{"compound": "tetragonal Ga2Al3N4P", "space_group": "I-4m2", "system": "As-on-N substitution (As_N) (next to 4 Al), 12.5% As doping", "method": "HSE06", "calculated widest band gap in the vicinity of the Fermi level [eV]": 0.382, "calculated ε(lowest unoccupied) − ε(highest occupied) [eV]": 0.382}
{"compound": "B-tantalum pentoxide", "system": "Mo-on-Ta substitution (Mo_Ta), 25% Mo doping", "measured": "undoped Ta2O5 (phase not stated): band gap 4.0 eV (approximate)", "method": "evGW@r2SCAN", "remark": "doubtful", "calculated widest band gap in the vicinity of the Fermi level [eV]": 2.071}
{"compound": "tetragonal MgZn3Se4", "space_group": "I-42m", "system": "Hg-on-Zn substitution (Hg_Zn) (site 1 of 2), 1 in every 12 substituted", "method": "HSE06", "calculated widest band gap in the vicinity of the Fermi level [eV]": 2.389, "calculated ε(lowest unoccupied) − ε(highest occupied) [eV]": 2.389}
{"compound": "wolframite-type nickel molybdate", "system": "Fe-on-Mo substitution (Fe_Mo), 1 in every 4 substituted", "measured": "undoped NiMoO4 (P2/c): band gap 1.7 eV (polycrystal, 295 K, optical reflectance edge)", "method": "HISS", "remark": "not the ground state; doubtful", "calculated widest band gap in the vicinity of the Fermi level [eV]": 1.214}
{"compound": "delafossite LaCuO2", "system": "vanadium-on-Cu substitution, 1 in every 8 substituted", "method": "PBEsol0", "calculated widest band gap in the vicinity of the Fermi level [eV]": 1.820, "calculated ε(lowest unoccupied) − ε(highest occupied) [eV]": 1.820, "M_tot per cell [Bohr magnetons]": 2}
{"compound": "cristobalite-type germanium dioxide", "space_group": "P4_12_12", "system": "Te-on-Ge substitution (Te_Ge), 1 in every 8 substituted", "measured": "undoped GeO2 (rutile, P42/mnm): band gap 4.68 eV (10 K, optical absorption)", "method": "SCAN", "calculated widest band gap in the vicinity of the Fermi level [eV]": 3.282, "calculated ε(lowest unoccupied) − ε(highest occupied) [eV]": 3.282}
{"compound": "beta-germanium nitride", "space_group": "P6_3/m", "system": "Ta-on-Ge substitution (Ta_Ge), 1 in every 12 substituted", "method": "HISS", "calculated widest band gap in the vicinity of the Fermi level [eV]": 3.070, "calculated ε(lowest unoccupied) − ε(highest occupied) [eV]": 0.927, "M_tot per cell [Bohr magnetons]": 1, "highest spin magnetic moment among all atomic sites [Bohr magnetons]": 0.399}
{"compound": "hexagonal Li3As (lithium arsenide)", "space_group": "P6_3/mmc", "method": "LC-ωPBE", "calculated widest band gap in the vicinity of the Fermi level [eV]": 5.181, "calculated ε(lowest unoccupied) − ε(highest occupied) [eV]": 5.181}
{"compound": "InCrGaF6", "space_group": "C2", "system": "neutral F interstitial, 27-atom cell", "method": "r²SCAN", "calculated widest band gap in the vicinity of the Fermi level [eV]": 1.354, "calculated ε(lowest unoccupied) − ε(highest occupied) [eV]": 1.354}
{"compound": "orthorhombic Cd6STe5", "space_group": "C222", "method": "B1WC", "calculated widest band gap in the vicinity of the Fermi level [eV]": 1.476, "calculated ε(lowest unoccupied) − ε(highest occupied) [eV]": 1.476}
{"compound": "hexagonal La3NiAlS7", "space_group": "P6_3", "system": "Bi-on-Ni substitution (Bi_Ni), 1 in every 4 substituted", "method": "HSE12", "remark": "not the ground state; doubtful", "calculated widest band gap in the vicinity of the Fermi level [eV]": 2.197}
{"compound": "monoclinic In3Al5PAs7", "space_group": "Cm", "method": "HSE06", "calculated widest band gap in the vicinity of the Fermi level [eV]": 1.419, "calculated ε(lowest unoccupied) − ε(highest occupied) [eV]": 1.419}
{"compound": "w-aluminum nitride", "system": "Ni-on-Al substitution (Ni_Al), 1 in every 36 substituted", "measured": "undoped AlN (P63mc): band gap 6.1 eV", "method": "r²SCAN", "remark": "doubtful", "calculated widest band gap in the vicinity of the Fermi level [eV]": 2.682}
{"compound": "monoclinic MgMoF5", "space_group": "C2/c", "method": "HSE06", "remark": "not the ground state", "calculated widest band gap in the vicinity of the Fermi level [eV]": 3.460, "calculated ε(lowest unoccupied) − ε(highest occupied) [eV]": 3.460, "highest spin magnetic moment among all atomic sites [Bohr magnetons]": 1.972}
{"compound": "rhombohedral Mg2HgZnS4", "space_group": "R3m", "method": "r²SCAN", "calculated widest band gap in the vicinity of the Fermi level [eV]": 1.526, "calculated ε(lowest unoccupied) − ε(highest occupied) [eV]": 1.526}
{"compound": "kyanite (Al2SiO5)", "space_group": "P-1", "measured": "band gap 9.4 eV (kyanite, 300 K, normal-incidence specular reflectance)", "method": "HSE06", "calculated widest band gap in the vicinity of the Fermi level [eV]": 7.726, "calculated ε(lowest unoccupied) − ε(highest occupied) [eV]": 7.726}
{"compound": "monoclinic Mg2Cd3Te5", "space_group": "Cm", "system": "Sb-on-Cd substitution (Sb_Cd) (site 1 of 3), 1 in every 9 substituted", "measured": "Cd0.6Mg0.4Te (alloy, F-43m): band gap 2.35 eV (film, 5 K)", "method": "PBEsol", "remark": "doubtful", "calculated widest band gap in the vicinity of the Fermi level [eV]": 0.583}
{"compound": "triclinic Sn2GeSi9", "space_group": "P1", "method": "r2SCAN-L", "calculated widest band gap in the vicinity of the Fermi level [eV]": 0.461, "calculated ε(lowest unoccupied) − ε(highest occupied) [eV]": 0.461}
{"compound": "orthorhombic BaCaSn2O6", "space_group": "Pmn2_1", "method": "HSE06", "calculated widest band gap in the vicinity of the Fermi level [eV]": 3.418, "calculated ε(lowest unoccupied) − ε(highest occupied) [eV]": 3.418}
{"compound": "monoclinic Ca5MnSe6", "space_group": "C2/m", "method": "r2SCAN0", "calculated widest band gap in the vicinity of the Fermi level [eV]": 3.854, "calculated ε(lowest unoccupied) − ε(highest occupied) [eV]": 3.854, "highest spin magnetic moment among all atomic sites [Bohr magnetons]": 4.742}
{"compound": "trigonal HfSn3S3Se5", "space_group": "P3m1", "system": "Sb-on-Sn substitution (Sb_Sn) (site 1 of 3), 1 in every 9 substituted", "method": "HSE06+D3(BJ)", "remark": "doubtful", "calculated widest band gap in the vicinity of the Fermi level [eV]": 0.287}
{"compound": "BaAg2F8", "space_group": "I422", "method": "PBE0-1/3", "calculated widest band gap in the vicinity of the Fermi level [eV]": 5.503, "calculated ε(lowest unoccupied) − ε(highest occupied) [eV]": 5.503}
{"compound": "orthorhombic Ca2SnO4 (calcium orthostannate)", "space_group": "Pbam", "system": "Zn-on-Sn substitution (Zn_Sn), 1 in every 4 substituted", "measured": "undoped Ca2SnO4 (Pbam): band gap 5.05 eV", "method": "CAM-B3LYP", "calculated widest band gap in the vicinity of the Fermi level [eV]": 3.050, "M_tot per cell [Bohr magnetons]": 2, "highest spin magnetic moment among all atomic sites [Bohr magnetons]": 0.333}
{"compound": "orthorhombic MgCdS2", "space_group": "Pmmn", "method": "CAM-B3LYP+SOC", "calculated widest band gap in the vicinity of the Fermi level [eV]": 4.842, "calculated ε(lowest unoccupied) − ε(highest occupied) [eV]": 4.842}